Simulation summary

| Compound | Space group | Case | observed | Method | Remark | Result |
|---|---|---|---|---|---|---|
| Al$_{2}$CuNiPt$_{2}$Ti$_{2}$ | P-4m2, tetragonal | - | - | HSE06 | - | electronic density of states near the Fermi level (within about 0.4 eV) 0.398 states/eV per atom |
| HfNH | F-43m | (110) surface, 7.0 Å film | - | sX-LDA | doubtful: it includes the strain energy of another functional's geometry | surface energy per unit area 1.68 J m⁻² |
| Ga$_{3}$N$_{2}$P | P3m1, trigonal | Si$_{Ga}$ center (next to 1 N), 1 of 12 replaced | - | BEEF-vdW | - | electronic density of states near the Fermi level (within about 0.4 eV) 0.117 states/eV per atom |
| CoIrNb | P6$_{3}$/mmc, hexagonal | (11-20) facet, 8.4 Å thin film | - | r²SCAN | - | electronic density of states near the Fermi level (within about 0.2 eV) 0.830 states/eV per atom |
| MnNiS4 | C2/m | sheet, 2 layers | - | MS-PBEl | - | magnetization M 0.50 μB per atom |
| La$_{6}$SbBi$_{5}$ | C2/m, monoclinic | - | - | r²SCAN | - | a-axis lattice constant 8.138 Å; lattice parameter b 14.10 Å; c lattice constant 8.136 Å |
| HgZn3Se2Te2 | P3m1 | Bi substituting for Se (next to 4 Zn), 1 in 8 | - | MS-B86bl | doubtful: it includes the strain energy of another functional's geometry | ΔE$_{sub}$ 2.11 eV |
| Sn$_{3}$Si$_{5}$Ge$_{8}$ | R3m, rhombohedral | As$_{Ge}$ center (site 5 of 8), 1 of 24 replaced | - | HSE06 | - | ΔE$_{sub}$ 0.70 eV |
| Hf$_{2}$BiNaO$_{6}$ | R3, rhombohedral | N$_{O}$ center (2-fold site), 1 of 18 replaced | - | PBEsol | - | net magnetic moment of the simulation cell (spin only) 1 Bohr magnetons; highest spin magnetic moment among all atomic sites 0.377 Bohr magnetons |
| ThCr2Si2-type Co$_{2}$NdP$_{2}$ | - | (100) facet, 7.6 Å thin film | - | PBEsol | - | average nearest-neighbor distance 2.290 Å; vertical distance between the film's topmost and bottommost nuclei 5.945 Å; minimum atomic pair distance r$_{min}$ 2.124 Å |
| Ti$_{6}$BP$_{2}$ | P-62m, hexagonal | (10-10) facet, 5.6 Å thin film | - | PBEsol | - | electronic density of states near the Fermi level (within about 0.2 eV) 1.392 states/eV per atom |
| Al$_{2}$AgLiSe$_{4}$ | I-4, tetragonal | - | - | PET-OMAD-S (machine-learned potential) | - | bulk modulus B 47 GPa |
| GaAlAsSb | R3m | - | - | LDA | doubtful: it includes the strain energy of another functional's geometry | enthalpy of formation -0.25 eV atom⁻¹ |
| Sr2Pd6BSi | C2/m | - | - | BEEF-vdW | - | electronic density of states near the Fermi level (within about 0.4 eV) 0.412 states/eV per atom |
| Ta (tantalum) | P6$_{3}$/mmc, hexagonal | (0001) facet, 9.3 Å thin film | Ta (bcc, Im-3m): mean surface energy = 2.8 J/m² | spline MEAM (force field) | - | surface energy per unit area 3.95 J m⁻² |
| InGa$_{4}$Fe | I4/mcm, tetragonal | - | - | r²SCAN | - | ρ 7.049 g/cm³; average nearest-neighbor distance 2.614 Å; a-axis lattice constant 6.379 Å; c lattice constant 10.41 Å; average distance between In and its 2 nearest neighbours 2.602 Å |
| Ir$_{5}$TiSc$_{4}$ | P4/mmm, tetragonal | (110) facet, 8.7 Å thin film | - | r²SCAN+SOC | - | electronic density of states near the Fermi level (within about 0.2 eV) 0.682 states/eV per atom |
| Ge$_{11}$SiC$_{4}$ | Pm, monoclinic | V$_{Ge}$[0] center (site 5 of 11), supercell size: 48 atoms, reference: pure elements | - | AM05 | doubtful: it includes the strain energy of another functional's geometry | E$_{f}$ -0.14 eV |
| PtEuGe | P2$_{1}$3, cubic | (001) facet, 12.9 Å thin film | bulk PtEuGe (P213): band gap = 0 eV (metallic, no gap) | PBEsol | - | computed VBM–CBM gap 0.00 eV |
| Al$_{3}$PdMg$_{3}$Ge$_{2}$ | P-62m, hexagonal | - | - | PBEsol | - | electronic density of states near the Fermi level (within about 0.4 eV) 0.236 states/eV per atom; isotropic shear modulus μ (Hill approximation) 42.41 GPa; VRH Young's modulus 108.4 GPa; elastic constant C$_{11}$ 141.4 GPa; elastic constant C$_{12}$ 50.46 GPa; elastic constant C$_{13}$ 54.61 GPa |
| YbPtGe | Pnma | - | - | PBEsol | - | average volume per atom 18.7 A^3/atom |
| Co$_{5}$Mn | P4/mmm, tetragonal | (110) facet, 3.4 Å thin film | - | HSE03 | - | computed VBM–CBM gap 0.00 eV |
| Fe2Te | P-3m1 | - | - | LDA | - | elastic constant C$_{13}$ 27.93 GPa; elastic constant C$_{33}$ 64.16 GPa; elastic constant C$_{44}$ 19.19 GPa; highest spin magnetic moment among all atomic sites 2.043 Bohr magnetons; MAE per atom (> 0 for easy axis) 0.215 meV per atom; magnetocrystalline anisotropy energy density (positive for an easy axis) 2.120 MJ/m³ |
| Ni4Cu3Zn | I4/mmm | (100) surface, 5.9 Å film | - | HSE06 | doubtful | electronic density of states near the Fermi level (within about 0.2 eV) 0.302 states/eV per atom |
| LaRh2CoGa4 | R-3m | neutral Rh interstitial, 32-atom cell | - | N12 | - | electronic density of states near the Fermi level (within about 0.4 eV) 0.534 states/eV per atom |
| In$_{2}$NiPd | Fm-3m, cubic | (110) facet, 9.0 Å thin film | - | HSE06 | - | workfunction 4.50 eV |
| Al$_{6}$CuNi$_{3}$Ru$_{2}$ | P4mm, tetragonal | Cu$_{Ru}$[0] center (site 2 of 2), supercell size: 48 atoms, reference: pure elements | - | HSE06 | doubtful: it includes the strain energy of another functional's geometry | E$_{f}$ 0.70 eV |
| YGaI2Cl2 | P-1 | - | - | BEEF-vdW | - | enthalpy of formation -1.61 eV atom⁻¹ |
| Pt2SnSi2 | P63/mmc | As substituting for Sn, 1 in 8 | - | r²SCAN | - | ΔE$_{sub}$ 0.86 eV |
| Sc4Tl3InSe8 | R-3m | - | - | MACE-MPA-0 (machine-learned potential) | - | θ$_{D}$ from the mean sound velocity 222.6 K |
| TaZr$_{3}$Se$_{7}$Te | Cm, monoclinic | - | - | MS-B86bl | - | electronic density of states near the Fermi level (within about 0.4 eV) 0.324 states/eV per atom |
| Mo2Ru3Si3Ge2 | P2/m | neutral Ge vacancy, 30-atom cell | - | HSE06 | - | electronic density of states near the Fermi level (within about 0.4 eV) 0.367 states/eV per atom |